{"compound": "Co3Al3Si4", "space_group": "Im-3m", "method": "r2SCAN", "density [g/cm³]": 4.73, "E_compound − E_competing phases [meV per atom]": 37, "cohesive energy of the solid [eV atom⁻¹]": 4.71, "DOS(EF) [per eV per atom]": 0.27}
{"compound": "Mn₂MoO₅ (manganese molybdenum oxide)", "space_group": "No. 141", "method": "r²SCAN+U", "max. AM spin splitting [eV]": 0.16, "mean altermagnetic band splitting [eV]": 0.041, "E(lowest non-altermagnetic order) − E(lowest altermagnetic order) [meV per magnetic atom]": 1.9}
{"compound": "ScZr₂Br₂Cl₅", "space_group": "No. 1", "method": "r²SCAN+rVV10", "density [g/cm³]": 3.67, "E_compound − E_competing phases [meV per atom]": 14, "cohesive energy of the solid [eV atom⁻¹]": 4.64}
{"compound": "Zn₂FeO₃ (zinc iron oxide)", "space_group": "No. 36", "method": "r²SCAN+U", "density [g/cm³]": 5.38, "E_compound − E_competing phases [meV per atom]": 30}
{"compound": "CsHgF₃ (cesium mercury fluoride)", "space_group": "No. 123", "method": "HSE06", "computed energy band gap [eV]": 3.86}
{"compound": "Rb₂SiAs₂", "space_group": "No. 72", "method": "r²SCAN+rVV10", "volume per atom [Å^3/atom]": 31.7}
{"compound": "SrMnNiP₂ (strontium manganese nickel phosphide)", "space_group": "No. 129", "method": "r2SCAN", "max. atomic moment [Bohr magnetons]": 3.58, "saturation magnetization [T]": 0.00, "magnitude of the spin polarisation P at the Fermi energy [%]": 0.0, "energy of the lowest non-ferromagnetic order relative to the ferromagnetic state [meV per magnetic atom]": -456}
{"compound": "Li₃Ni₄F₁₈ (lithium nickel fluoride)", "space_group": "No. 146", "method": "r²SCAN+U", "computed direct gap Eg^dir [eV]": 0.80}
{"compound": "cadmium tellurate (CdTeO₄)", "space_group": "No. 13", "method": "r2SCAN", "E_form [eV atom⁻¹]": -1.18}
{"compound": "Eu₂TiN₃H", "space_group": "No. 71", "method": "r2SCAN", "max. atomic moment [Bohr magnetons]": 6.23, "saturation magnetization [T]": 1.57, "magnitude of the spin polarisation P at the Fermi energy [%]": 100, "energy of the lowest non-ferromagnetic order relative to the ferromagnetic state [meV per magnetic atom]": 29}
{"compound": "chromium(II) fluoride (CrF₂)", "space_group": "No. 14", "method": "r²SCAN+U", "volume per atom [Å^3/atom]": 14.8}
{"compound": "TlSn₂IrS₆ (thallium tin iridium sulfide)", "space_group": "No. 12", "method": "r²SCAN+rVV10", "density [g/cm³]": 5.32, "E_compound − E_competing phases [meV per atom]": -46, "cohesive energy of the solid [eV atom⁻¹]": 4.11}
{"compound": "CrB-type calcium monosilicide", "method": "r²SCAN+rVV10", "E_form [eV atom⁻¹]": -0.62, "measured": "formation enthalpy -99.21 kJ/mol (powder, 298 K, Knudsen effusion mass spectrometry and microbalance)"}
{"compound": "PdTeSe", "space_group": "P3m1", "method": "r²SCAN+rVV10", "exfoliation energy per unit area [meV/Å^2]": 40.5}
{"compound": "Cs₂NaInI₆ (cesium sodium indium iodide)", "space_group": "No. 225", "method": "r²SCAN+rVV10", "E_form [eV atom⁻¹]": -1.26}
{"compound": "CaZrN₂ (calcium zirconium nitride)", "space_group": "No. 166", "method": "r²SCAN, quasi-harmonic to first order", "r2SCAN-calculated average linear thermal expansivity at room temperature [10⁻⁶/K]": 9.6, "mean linear CTE (300–1000 K, r2SCAN) [10⁻⁶/K]": 10.8, "r2SCAN-calculated mean Grüneisen constant at room temperature": 1.99, "constant-volume thermal pressure coefficient at room temperature from the r2SCAN functional [MPa/K]": 4.90}